{"formula": "EuPd2Au", "sg": "P4/mmm", "xc": "r2SCAN", "mass density [g/cm^3]": 12.53, "formation energy ΔE_cp relative to the most competing phases [meV/atom]": 45, "cohesive energy [eV per atom]": 4.09, "Fermi-level density of states [per eV per atom]": 1.20}
{"formula": "KSmGeSe4", "sg": "P2_1, no. 4", "xc": "PBE", "mean atomic volume [Å3/atom]": 30.5, "experiment": "volume 28.80 Å³/atom (298 K, diffraction)"}
{"formula": "MnSI", "sg": "Pmmn, no. 59", "case": "transition: Curie", "xc": "r2SCAN linear response", "Curie-Weiss temperature from linear response [K]": 564, "magnon bandwidth from linear-response theory [meV]": 123}
{"formula": "Ba3SrCuO5", "sg": "Pmmn, no. 59", "xc": "r2SCAN", "heat of formation [eV per atom]": -2.44}
{"formula": "milotaite (PdSbSe)", "xc": "PBE", "heat of formation [eV per atom]": -0.41}
{"formula": "AgCoS2", "sg": "R-3m", "xc": "PET-MAD, harmonic (on a structure that the potential relaxed and DFT didn't)", "lowest Γ-point optical phonon frequency from a machine-learned potential (negative if imaginary) [cm⁻¹]": 76, "ML-potential frequency of the top Gamma-point phonon excluding the LO shift [cm⁻¹]": 410, "lowest vibrational wavenumber among modes that double the unit cell (machine-learned force field, negative when imaginary) [cm⁻¹]": 29, "most negative phonon frequency (MLIP, 0 if no imaginary modes) [cm⁻¹]": 0, "highest phonon wavenumber calculated with a machine-learning force field [cm⁻¹]": 417, "mean phonon frequency ⟨ω⟩ (MLIP) [cm⁻¹]": 244}
{"formula": "TiCuGe", "sg": "P63mc", "xc": "r2SCAN", "mass density [g/cm^3]": 7.11, "formation energy ΔE_cp relative to the most competing phases [meV/atom]": 62, "cohesive energy [eV per atom]": 4.57, "Fermi-level density of states [per eV per atom]": 0.44}
{"formula": "Li4Ba3Ti2N6", "sg": "C2/m, no. 12", "xc": "r2SCANh", "net spin moment [μ_B/atom]": 0.00}
{"formula": "antimony oxysulfide", "sg": "C2, no. 5", "xc": "r2SCAN+rVV10", "mass density [g/cm^3]": 4.82, "formation energy ΔE_cp relative to the most competing phases [meV/atom]": 241, "cohesive energy [eV per atom]": 3.38, "experiment": "Sb2OS2 (kermesite, P-1): density 4.68 g/cm³ (specific gravity)"}
{"formula": "VCrRh6", "sg": "P4/mmm, no. 123", "xc": "r2SCAN", "mean atomic volume [Å3/atom]": 13.5}
{"formula": "LiCa2AlSi2", "sg": "Pmc2_1, no. 26", "xc": "r2SCAN", "mass density [g/cm^3]": 2.26, "formation energy ΔE_cp relative to the most competing phases [meV/atom]": -46, "cohesive energy [eV per atom]": 3.63, "Fermi-level density of states [per eV per atom]": 0.06}
{"formula": "La2GaGe2", "sg": "Cmcm, no. 63", "xc": "LDA", "mass density [g/cm^3]": 6.98, "Fermi-level density of states [per eV per atom]": 0.84}
{"formula": "Lu2ZnHfO6", "sg": "Pna2_1, no. 33", "xc": "r2SCANh", "mean atomic volume [Å3/atom]": 12.3}
{"formula": "NiBi2", "sg": "C2/m, no. 12", "xc": "PBEsol", "net spin moment [μ_B/atom]": 0.00}
{"formula": "cesium monoantimonide", "sg": "P2_12_12_1, no. 19", "xc": "r2SCAN+D3", "heat of formation [eV per atom]": -0.61}
{"formula": "Na2MgGeO4", "sg": "Pc, no. 7", "xc": "r2SCANh", "calculated min. direct gap [eV]": 5.06, "mass density [g/cm^3]": 3.24, "formation energy ΔE_cp relative to the most competing phases [meV/atom]": -5}